Calculated properties

Ruddlesden–Popper KLaTiO$_4$, (100) face, 5.7 Å film by r²SCAN -> ionization energy 4.42 eV
HgZn$_3$S$_4$ in No. 8, (010) face, 7.7 Å film by GGA-PBEsol -> ionization energy 6.05 eV
hafnium disulfide, nanosheet by HSE -> ionization energy 7.01 eV
yttrium oxide in No. 56, (010) face, 18.2 Å film by r²SCAN -> ionization energy 3.94 eV
YBi$_2$SbS$_6$ in No. 8, nanosheet, 2 layers by vdW-DF-C09 (remark: doubtful) -> ionization energy 5.64 eV
SnCdSSe in R3m, sheet, 2 layers by LDA (remark: doubtful) -> ionization energy 5.34 eV
SnGeO4 in Cmmm, (100) surface, 9.7 Å film by GGA-PBEsol -> ionization energy 7.77 eV
corundum-type In2O3 in R-3c, (0001) surface, 9.7 Å film by HSE06@PBE -> ionization energy 7.71 eV; vs observed: In2O3 (Ia-3): ionisation energy 8.15 eV
Cd$_2$I$_3$Cl in No. 166, nanosheet, 3 layers by MS2 -> ionization energy 6.54 eV
In$_3$P$_2$Sb in No. 119, (100) face, 8.8 Å film by r²SCAN+D3(BJ) -> ionization energy 4.93 eV
cadmium oxide in No. 216, (110) face, 5.5 Å film by HSE -> ionization energy 6.43 eV
monoclinic hafnium oxide in No. 14, (001) face, 5.2 Å film by HSE06@PBE -> ionization energy 8.33 eV
MoCoSi in No. 216, (110) face, 7.8 Å film by r²SCAN -> ionization energy 4.83 eV
chalcopyrite magnesium silicon nitride, (110) face, 9.8 Å film by HSE06@PBE -> ionization energy 6.26 eV
CaCl2-type calcium bromide, (001) face, 4.3 Å film by HSE -> ionization energy 8.28 eV
Sn$_2$S$_3$Se, neutral Se$_\text{S}$ (site 1 of 3) in a sheet, 36-atom cell by HSE03 -> ionization energy 6.63 eV
GeSe, sheet by MS2 -> ionization energy 4.28 eV
zinc-blende GaAs in F-43m, (110) surface, 14.2 Å film by GGA-PBE -> ionization energy 4.91 eV; vs observed: ionisation energy 5.47 eV ((110) face)
In$_4$AlPAs$_4$ in No. 160, (11$\bar{2}$0) face, 6.4 Å film by GGA-PBE -> ionization energy 5.08 eV
orthorhombic tin selenide in No. 62, nanosheet, 2 layers by LAK -> ionization energy 4.42 eV; vs observed: SnSe (orthorhombic (GeS-type, Pnma)): ionisation energy 4.92 eV ((100) face, XPS secondary cut-off)
ThPdSn in No. 216, (110) face, 14.2 Å film by rev-vdW-DF2 -> ionization energy 3.69 eV
HgZnSeTe in No. 160, (11$\bar{2}$0) face, 6.6 Å film by GGA-PBE -> ionization energy 5.32 eV
Mg2CdZnO4 in P3m1, (11-20) surface, 5.0 Å film by PBE+D3 -> ionization energy 5.64 eV
rock salt rubidium bromide, (110) face, 19.4 Å film by PBE0@PBE -> ionization energy 6.78 eV
barium orthostannate, (001)-oriented film, about 13 Å thick, with Sr for the outermost Ba by GGA-PBEsol -> ionization energy 4.47 eV
In$_3$As$_2$Sb in No. 119, (100) face, 6.6 Å film by GGA-PBEsol -> ionization energy 4.71 eV
B1 sodium bromide, (110) face, 10.5 Å film by r²SCAN -> ionization energy 6.19 eV
Ga$_2$NP in No. 31, (100) face, 7.0 Å film by PW91 -> ionization energy 5.61 eV
(010) Cd3SSeTe surface in Imm2, no. 44, 4.4-Å-thick slab by GGA-PBEsol -> ionization energy 5.46 eV
zirconium titanate in No. 13, (001) face, 7.6 Å film by HSE -> ionization energy 7.12 eV
zinc blende gallium nitride, (110) face, 11.3 Å film by PBEsol+D3(BJ) -> ionization energy 5.85 eV; vs observed: GaN (P63mc): ionisation energy 7.5 eV (p-type; sum of electron affinity and band gap)
CdSnS$_2$ in No. 160, nanosheet, 2 layers by r²SCAN+D3(BJ) (remark: doubtful) -> ionization energy 4.72 eV